Compound; Symmetry; Case; measured; Functional; Remark; Result
ordered PbMo0.5W0.5O4; I-4, #82; -2% axial strain in the [110] direction; -; HSE06@PBE; -; calculated direct gap Eg,dir 4.084 eV
K3TaNb2O9; Cmmm, #65; +0.5% axial strain in the [010] direction; -; DFT (PBEsol); -; electron effective mass 0.39 m₀
Y3AlO6; R3, #146; -; -; SevenNet-0 (machine-learned potential); -; ΔHf -3.35 eV/atom
thenardite (disodium sulfate); -; (001) plane strained biaxially by +4.5%, remaining dimensions unchanged; -; WC; doubtful; direction-averaged hole mass mh (harmonic mean) 7.418 m₀
CuAlCl2Br2; Cm; -1% uniaxial strain along [010]; unstrained CuAlCl2Br2 (alloy, P-42c): optical gap 4.39 eV (diffuse reflectance onset); DFT-LDA; -; calculated direct gap Eg,dir 1.464 eV
ordered In0.5Ga0.25Al0.25As; Pmm2, #25; -; -; DFT (PBEsol); -; "a-axis length 4.153 Å; lattice constant b 4.158 Å; c-axis length 11.77 Å; mass density 5.116 g/cm3; mean nearest-neighbour (NN) spacing 2.527 Å; shortest Ga nearest-neighbour distance 2.480 Å"
NaLaTi2O6; P4/mmm; -; -; MACE-MPA-0 (machine-learned potential); -; minimum optical phonon frequency ω_min at the Γ point (imaginary modes negative) -40.28 1/cm
AlGaAsP; Pmm2; -2.4% biaxial strain in the (010) plane; -; r2SCAN+rVV10; -; calculated energy gap 1.29 eV
KCr3TaO9; Pmn2_1, #31; -; -; r2SCAN meta-GGA; -; net spin moment 0.43 μB/atom
zinc-blende ZnS; F-43m, #216; -; volume 20.51 Å³/atom (diffraction); DFT (PBE); -; cell volume per atom 20.2 A^3/atom
TiCoCuAl; P4mm, #99; -; -; DFT (PBE); -; ΔHf -0.36 eV/atom
MgGeSn4O6; P4mm, #99; -; -; HSE06@PBE; -; calculated direct gap Eg,dir 1.490 eV